Calculated properties

## In2Sn (P-3m1), (10-11) surface
r²SCAN+rVV10 results
surface energy: 0.52 J/m²

## Al3Mg3N5 (R3m, #160)
DFT-r2SCAN results
electronic permittivity by r2SCAN: 4.46

## Mg7Sn2Sb2 (Fd-3m)
r²SCAN+rVV10 results
density: 3.63 g/cm³
energy above competing phases: 43 meV/atom
cohesive energy: 2.62 eV/atom

## Sn11GeSe24 (P-3m1)
DFT-r2SCAN results
density: 5.61 g/cm³
energy above competing phases: 24 meV/atom
cohesive energy: 3.18 eV/atom

## HgBr2 (R-3m)
r²SCAN+rVV10 results
energy of formation: -0.52 eV per atom
experimental value: HgBr2 (Cmc21): formation enthalpy -169.5 kJ/mol (single crystal, 298 K)

## BiN (P63mc)
DFT-r2SCAN results
computed band gap: 0.29 eV

## PdCa3Na5 (P-62m, #189)
DFT-r2SCAN results
density: 1.79 g/cm³
energy above competing phases: 54 meV/atom
cohesive energy: 1.88 eV/atom
states at Fermi level: 0.52 per eV per atom

## V2Nb (211) surface (Fd-3m, #227)
r²SCAN+rVV10 results
surface energy: 3.08 J/m²

## Y2Hg9Ge4F24 (P-3)
r²SCAN+D4 results
density: 7.05 g/cm³
energy above competing phases: 35 meV/atom
states at Fermi level: 0.05 per eV per atom

## Li5MgHf18N24 (Cm)
r²SCAN, for the best-conducting or the mean polarisation results
energy of the lowest plasmon for the best-conducting or the mean polarisation: 1.99 eV

## skippenite (Bi2TeSe2)
DFT-HSE06 results
computed band gap: 1.37 eV
experimental value: Bi2TeSe2 (alloy, R-3m): band gap 0.25 eV (ARPES at 10-80 K)

## InY3N (210) surface (Pm-3m, #221)
DFT-r2SCAN results
work function: 3.23 eV

## MoN (molybdenum mononitride) (P-6m2, #187)
DFT-PBEsol results
resistivity at 300 K: 19.8 μΩ cm

## Pb2Sb2O7 (Naples yellow) (Ima2, #46)
DFT-r2SCAN results
net moment: 0.00 μB per atom

## C15 Al2Ca (Fd-3m, #227)
DFT-r2SCAN results
volume: 21.1 Å³ per atom
experimental value: volume 21.49 Å³/atom (diffraction)

## CuBeSe2 (P-4m2)
DFT-r2SCAN results
volume: 18.6 Å³ per atom

## GaAu2Mg (P63/mmc, #194)
DFT-r2SCAN results
energy of formation: -0.44 eV per atom

## wurtzite beryllium sulphide, temperature: 300
DFT-r2SCAN results
lattice thermal conductivity in its best direction at 300 K by the Boltzmann equation in r2SCAN: 121.03 W/(m K)
mean lattice thermal conductivity with one isotope of each element at 300 K by the Boltzmann equation in r2SCAN: 128.04 W/(m K)
share of the heat-carrying phonons' scattering that is by four-phonon collisions at 300 K by the Boltzmann equation in r2SCAN: 4.5 %
free path beyond which half of the heat is carried at 300 K by the Boltzmann equation in r2SCAN: 149.3 nm
lattice thermal conductivity along a at 300 K by the Boltzmann equation in r2SCAN: 121.03 W/(m K)
lattice thermal conductivity along b at 300 K by the Boltzmann equation in r2SCAN: 121.03 W/(m K)

## TiCu2Te3 (Imm2, #44), temperature: 600, bands: hse06, carriers: holes, doping: 19
strained cells' stresses (r²SCAN+rVV10) results
longitudinal modulus, as AMSET was given it: 58 GPa

## Cu2YGdO4 (P-3m1, #164)
DFT-HSE06 results
computed band gap: 3.92 eV

## In2S3 (indium sulphide) (Fddd, #70), temperature: 300, carriers: electrons, doping: 19
r²SCAN's bands with HSE06's correction to the gap (with spin-orbit coupling) results
computed band gap with spin-orbit coupling: 1.84 eV
experimental value: In2S3 (β, I41/amd): band gap 2.0 eV (direct)

## TaHfLuO3 (P-6, #174)
DFT-HSE06 results
computed band gap: 0.40 eV

## V2Ti3O11 (C2/c, #15), gap: G0W0, wavelength: 248, period: 100, width: 30, height: 150
r²SCAN+U with the gap of G₀W₀@r²SCAN, with independent particles results
film's refractive index n at 248 nm: 2.74
film's extinction coefficient k at 248 nm: 1.74

## Zn5Cu9 (R-3m, #166)
r²SCAN, from the Fermi surface results
mean plasma frequency: 8.22 eV

## Al4Ag4Ba (110) surface (I422, #97)
DFT-r2SCAN results
surface energy: 0.97 J/m²

## KCuSc2Te4 (Cmcm)
DFT-HSE06 results
computed band gap: 1.04 eV

## β-lithium metatitanate
r²SCAN+U results
bulk modulus: 118 GPa

## ScMnCo4Al2 (R-3m)
DFT-r2SCAN results
bulk modulus: 170 GPa

## MoRe3C2 (P-6m2)
DFT-r2SCAN results
root-mean-square Fermi velocity: 5.33 10⁵ m/s
plasma frequency along a: 4.41 eV
plasma frequency along b: 4.41 eV
plasma frequency along c: 3.73 eV

## NbHfO3N (P21, #4)
HSE06, of the electrons alone, at long wavelengths results
birefringence: 0.162
refractive index: 2.429

## Ti3SnO8 (Immm)
B3LYP results
computed band gap: 3.62 eV

## Cu3YS3 (11-26) surface (R-3, #148)
DFT-r2SCAN results
surface energy: 0.54 J/m²